First-principles data

* KBaSb [F-43m], (110) surface, 8.6 Å film: r²SCAN calculated band-gap energy 0.93 eV
* InGa3PAs3 [P1], (010) surface, 6.0 Å film: HSE06 surface energy 0.67 J/m²
* AlGa₆AsSb₆ [Imm2, No. 44], neutral Al antisite on the Sb site (AlSb) (site 3 of 3), calculated in a cell of 28 atoms: MS-PBEl calculated occupied-unoccupied gap 0.000 eV
* indium chromium oxide (InCrO₂) [R3̄m, No. 166], (112̄0) face, 4.5 Å thick layer: SevenNet-l3i5 (machine-learned potential) surface energy 1.21 J/m²
* Y-Pt-In-Sn compound Y₃PtIn₃Sn₂, film with its surfaces parallel to the (101̄0) planes, film thickness ~13 Å, plane indexed on the ordered lattice, Si replacing the outermost Sn atoms: HSE06 calculated band-gap energy 0.00 eV
* cesium platinum hydride (Cs₂PtH₄) [P4₂/mnm, No. 136]: r²SCAN ΔEf -0.49 eV atom⁻¹
* calcium metaplumbate [Pnma, No. 62]: HSE06 a 5.878 angstrom, cell length b 8.151 angstrom, unit-cell parameter c 5.651 angstrom, ρ_calc 7.243 g/cm3, mean NN distance 2.194 angstrom, minimum interatomic distance 2.154 angstrom [experiment: a = 5.888 Å (powder, neutron diffraction, on the paper's own axes)]
* PtFr₅PoO₂ [P4/mmm, No. 123], neutral Pt vacancy (VPt), calculated in a cell of 36 atoms: PBEsol (remark: doubtful: the average over energy may be far from the value at the Fermi level itself, and can even change the other way) density of states within about 0.4 eV of the Fermi energy 0.479 states/eV per atom
* MnCo2Al [Fm-3m], Ni substituting for Co, 6.25% Ni: PBEsol a 5.632 angstrom, ⟨dNN⟩ (dopant site, 8-fold coordination) 2.454 angstrom, per-atom volume change ΔV/V0 0.365 %
* Sr-Zn-Al compound SrZn₂Al₅ [Immm, No. 71], (010) face, 14.6 Å thick layer: r²SCAN surface energy 0.91 J/m²
* chromium platinum boride (Cr₂Pt₆B), film with its surfaces parallel to the (111) planes, thickness ≈ 14 Å, indices referred to the ordered cell: PBEsol magnetic moment 0.74 μB per atom
* SnZrCl6 [R-3], Cu substituting for Sn, 1 in 4: TASK total magnetic moment per cell 0.997 μB, maximum site-projected spin moment 0.575 μB